Calculated properties

* Ge2SSe, sheet, +1% biaxial strain in its plane: HSEsol computed E_g^dir 1.564 eV
* Bi1 Li2 Nb1 O6 (#148): HSE06 computed E_g^dir 2.779 eV
* PbGeSi4N8 (Pm): PBEsol computed E_g^dir 1.643 eV
* 4H-SiC (P63mc), -2.4% biaxial strain in the (0001) plane: PBE computed E_g^dir 3.232 eV [observed: unstrained SiC (3C, F-43m): smallest direct gap 6.0 eV (298 K)]
* Mg2SnSiO6 (R3), on the lattice of Mg2GeSiO6: PBEsol computed E_g^dir 3.934 eV
* Ge1 O4 Si1 (#65), -1.6% uniaxial strain parallel to [100]: HSE06@PBE computed E_g^dir 5.138 eV
* Mo1 Se1 Te1 (#6), +1.5% axial strain along [001] at fixed cross-section: HSE06@PBE computed E_g^dir 1.242 eV
* AlBN2 (P-6m2), at 3 GPa: GW (G0W0@PBE) computed E_g^dir 3.312 eV
* rocksalt barium monoselenide: GW (G0W0@PBEsol) computed E_g^dir 3.461 eV [observed: smallest direct gap 3.66 eV (NaCl structure, 2 K, at X)]
* Ge2 N4 Sn1 (#6): r2SCAN+SOC computed E_g^dir 1.582 eV
* 1T-SnSe2 (P-3m1), +2.25% uniaxial strain along [11-20], other dimensions held: HSE06 computed E_g^dir 1.170 eV [observed: unstrained SnSe2 (CdI2 type, P-3m1): smallest direct gap 1.97 eV (single crystal, 77 K, allowed direct transitions, optical absorption edge)]
* Al5NP4 (R3m): PBE computed E_g^dir 0.584 eV
* CaZn2As2 (P-3m1): HSE06@PBE computed E_g^dir 1.041 eV
* YLuSi2O7 (C2): PBEsol computed E_g^dir 4.718 eV
* Hf1 O8 Si1 Ti2 (#10): PBEsol computed E_g^dir 1.643 eV
* Al5 As2 In1 Sb4 (#156), same cell size and shape as InGa5As2Sb4: HSE06 computed E_g^dir 1.073 eV
* Cd2 S2 Se1 Zn1 (#156), +3.6% uniaxial strain parallel to [11-20]: GW (G0W0@PBE) computed E_g^dir 1.630 eV
* Pb3 S1 Te2 (#139), -1.6% (001) biaxial strain: HSE03 computed E_g^dir 0.443 eV
* Mg1 O3 Zn2 (#8): mBJ computed E_g^dir 3.282 eV [observed: Mg1 O3 Zn2 (alloy, P63mc): band gap 3.99 eV (film, optical transmission)]
* Ba1 Br6 Cs4 (#167), +2.4% uniaxial strain parallel to [11-20]: PBE computed E_g^dir 4.248 eV
* S3 Se1 Sn1 Ti1 (#156), +2.4% (0001) biaxial strain: HSE06 (remark: doubtful: the step to a band edge, which was taken from another method's bands, may not hold here) computed E_g^dir 1.020 eV
* O4 Si1 Sn1 (#4): optB86b-vdW computed E_g^dir 2.574 eV
* BST 50/50 (#160), -1% (0001) biaxial strain: GW (G0W0@PBE) computed E_g^dir 3.478 eV [observed: BaSrTi2O6 (alloy, Pm-3m): smallest direct gap 3.96 eV (film, optical transmittance)]
* Ca1 H4 Mg1 O4, two-dimensional (2D) nanosheet: PBE computed E_g^dir 3.441 eV